Calculated properties

Within r2SCAN+D3(BJ), orthorhombic OF2 (Pnma) (remark: doubtful: the pseudopotential, basis or grid may have caused an error) is found to have a V/N of 13.1 A^3/atom.

Within GFN1-xTB (tight binding), 1T-NbS2 (P-3m1) (under 1.5 GPa) is found to have a V/N of 15.0 A^3/atom.

cubic MoCo (Pm-3m) was studied in TPSS (remark: not the ground state), where its V/N equals 13.3 A^3/atom.

Within OFR2, monoclinic IrRhSi2 (P21/m) (-1% equibiaxial strain in (010)) is found to have a V/N of 13.8 A^3/atom.

monoclinic ordered In0.2Al0.8As0.2P0.2Sb0.6 (Cm) was studied in MACE-MPA-0 (machine-learned potential), where its V/N equals 27.2 A^3/atom.

Ba2CaWO6 (C2/m) was studied in PBEsol, where its V/N equals 14.6 A^3/atom. In the lab, Ba2CaWO6 (I4/m) shows a volume of 14.76 Å³/atom (diffraction).

Within r2SCAN, orthorhombic Pb2SiO4 (Pnma) (under 7.5 GPa) is found to have a V/N of 13.8 A^3/atom. Experimentally, Pb2SiO4 (C2) at ambient pressure has a volume of 16.01 Å³/atom (diffraction).

Within r2SCAN, L12 TiPd3 (+2.4% equibiaxial strain in (111)) is found to have a V/N of 15.2 A^3/atom. Measurements on unstrained TiPd3 (Pm-3m) find a volume of 13.94 Å³/atom (diffraction).

rhombohedral CdInAsTe (R3m) was studied in PBEsol, where its V/N equals 31.1 A^3/atom.

Within PBEsol, trigonal Mg2Ti4CN (P-3m1) is found to have a V/N of 14.8 A^3/atom.

Within r2SCAN, orthorhombic ordered HfS0.5Se0.5Te (Pmm2) is found to have a V/N of 29.1 A^3/atom.

Within r2SCAN, rhombohedral TaNbRuCo3 (R3m) is found to have a V/N of 13.6 A^3/atom.